{"compound": "rock-salt TlCl", "space_group": "Fm-3m", "system": "-2% biaxial strain in the (110) plane", "method": "QSGW", "calculated E_g (direct) [eV]": 3.963, "experiment": "unstrained TlCl (Pm-3m): smallest direct gap = 3.42 eV"}
{"compound": "PtAu8", "space_group": "I4/mmm", "method": "hybrid DFT (HSE06)", "V/N [Å3/atom]": 17.3}
{"compound": "Al2NiIr2CrTi2", "space_group": "P-4m2", "system": "same cell size and shape as Ti2CrIr2NiGa2", "method": "PBEsol+DMFT", "largest lasting magnetic moment of any d shell in the paramagnetic regime [μB]": 1.522, "maximum instantaneous local moment of a d shell [μB]": 2.413, "quasiparticle mass enhancement factor m*/m_b": 2.215}
{"compound": "SnCo2Ti", "space_group": "P4/mmm", "system": "(001) biaxial strain, ε = +1%", "method": "MACE-MPA-0 (machine-learned potential)", "elastic strain energy [meV atom⁻¹]": 2.305, "direction-averaged in-plane stress σ_ip (positive for tension) [GPa]": 2.613}
{"compound": "RuYbO3", "space_group": "Pnma", "method": "DFT (r2SCAN)", "E_f [eV/atom]": -2.26}
{"compound": "VZrHfTe6", "space_group": "Cm", "system": "spin-restricted", "method": "vdW-DF-cx", "remark": "doubtful: it includes the strain energy of another functional's geometry", "energy relative to the ferromagnetically initialized configuration [meV per V atom]": 163.5}
{"compound": "Ag2ZnAsSeS3", "space_group": "Cm", "system": "Cm order with 67% unlike pairs", "method": "DFT (PBEsol)", "V/N [Å3/atom]": 22.3}
{"compound": "cubic cesium lead trichloride", "method": "SCAN", "calculated band gap [eV]": 2.32}
{"compound": "MgTe", "space_group": "Fm-3m", "system": "-0.5% uniaxial strain along [001]", "method": "hybrid DFT (HSE06)", "V/N [Å3/atom]": 25.9, "experiment": "unstrained MgTe (P63mc): volume = 32.42 Å³/atom (diffraction)"}
{"compound": "AgCo2", "space_group": "I4/mmm", "method": "DFT (r2SCAN)", "remark": "doubtful: it relaxed to a cell whose proportions differ from the given one's by over 8%", "polycrystalline P-wave velocity [km/s]": 4.718, "shear sound speed (polycrystalline) [km/s]": 2.310, "Debye temperature Θ_D from the average sound velocity [K]": 326.6}
{"compound": "USSe", "space_group": "Pnma", "system": "uniaxially strained by +1% along [100]", "method": "hybrid DFT (HSE06)", "net magnetic moment μ [μB per atom]": 0.67, "experiment": "unstrained USSe (Pnma): saturation moment per atom = 0.3633 μB (2 K, SQUID magnetometry)"}
{"compound": "sodium niobium oxide", "space_group": "Pm-3m", "method": "DFT (PBEsol)", "lowest optical phonon frequency at Γ (imaginary shown as negative) [cm-1]": -171.0}
{"compound": "Cu2CdO3", "space_group": "Cmmm", "method": "MACE-MPA-0 (machine-learned potential)", "Hill shear modulus [GPa]": 29.72, "E_VRH [GPa]": 82.53, "Poisson's ratio (Voigt–Reuss–Hill average)": 0.388, "polycrystalline P-wave velocity [km/s]": 4.970, "shear sound speed (polycrystalline) [km/s]": 2.123, "Debye temperature Θ_D from the average sound velocity [K]": 311.5}
{"compound": "FeAuClBr3", "space_group": "P1", "method": "HSE06+D3", "V/N [Å3/atom]": 33.7}
{"compound": "NiCuLuGe2", "space_group": "I-4m2", "method": "DFT (PBEsol)", "E_f [eV/atom]": -0.58}
{"compound": "titanium monoselenide", "space_group": "Pnma", "system": "uniaxially strained by +0.8% along [001]", "method": "DFT (r2SCAN)", "a [Å]": 6.442, "lattice constant b [Å]": 3.478, "length of lattice vector c [Å]": 6.288, "crystal density [g/cm³]": 5.979, "mean nearest-neighbour distance [Å]": 2.536, "shortest Se–X distance (X in the first shell) [Å]": 2.536, "experiment": "TiSe (Pnma): a = 6.462, b = 3.494, c = 6.222 Å (diffraction, on the paper's own axes)"}
{"compound": "Rh3Co4Ag", "space_group": "Cm", "method": "DFT (PBEsol)", "calculated band gap [eV]": 0.00}
{"compound": "C6F4I2", "space_group": "P21/c", "system": "(001) biaxial strain, ε = -2%", "method": "PET-MAD-S 1.6+D3(BJ) (machine-learned potential)", "V/N [Å3/atom]": 17.8, "experiment": "unstrained C6F4I2 (P21/c): volume = 17.39 Å³/atom (180 K, diffraction)"}
{"compound": "CrPdSe4", "space_group": "P2/m", "method": "rev-vdW-DF2", "net magnetic moment μ [μB per atom]": 0.41}
{"compound": "Ni3PtFe2Co2", "space_group": "I4mm", "method": "DFT (PBEsol)", "K_0 [GPa]": 230}
{"compound": "InSbS2", "space_group": "R3m", "method": "hybrid DFT (HSE06)", "average electron effective mass [m₀]": 0.29}
{"compound": "PtPd2Yb", "space_group": "P4/mmm", "system": "(001) biaxial strain, ε = -0.8%", "method": "LDA+SOC", "Fermi velocity averaged over the Fermi surface [10⁵ m/s]": 0.657, "elastic strain energy [meV atom⁻¹]": 1.465, "direction-averaged in-plane stress σ_ip (positive for tension) [GPa]": -1.715}
{"compound": "TaW3", "space_group": "Immm", "method": "EAM (force field)", "K_0 [GPa]": 274}
{"compound": "HgAuCsS2", "space_group": "Cmme", "method": "WC", "calculated band gap [eV]": 1.49}
{"compound": "AlCdAuTe3", "space_group": "Cm", "method": "PET-MAD-S 1.6 (machine-learned potential)", "lowest optical phonon frequency at Γ (imaginary shown as negative) [cm-1]": 26.25}
{"compound": "Cs2SiH6", "space_group": "Fm-3m", "system": "uniaxially strained by +1% along [001]", "method": "DFT (r2SCAN)", "elastic strain energy [meV atom⁻¹]": 0.072, "uniaxial stress σ (positive in tension) [GPa]": 0.208}
{"compound": "SnTi2PbO6", "space_group": "Amm2", "system": "uniaxially strained by -1% along [100]", "method": "MVS", "calculated E_g (direct) [eV]": 1.474}
{"compound": "ZnNi3", "space_group": "I4/mmm", "method": "r²SCAN+SOC", "net magnetic moment μ [μB per atom]": 0.37}
{"compound": "Ag2SnS2Te", "space_group": "Cmc21", "system": "+1% uniaxial strain along [100]", "method": "hybrid DFT (HSE06)", "V/N [Å3/atom]": 27.6}
{"compound": "GaKTe2", "space_group": "I-42d", "method": "DFT (PBEsol)", "E_f [eV/atom]": -0.62}
{"compound": "C10H14N4NiO10", "space_group": "P-1", "system": "at 2 GPa", "method": "hybrid DFT (HSE06)", "remark": "doubtful", "hole effective mass (harmonic mean over directions) [m₀]": 4.713}
{"compound": "Zr4Ni5Ag3Sn4", "space_group": "P-43m", "method": "optB88-vdW", "calculated band gap [eV]": 0.00}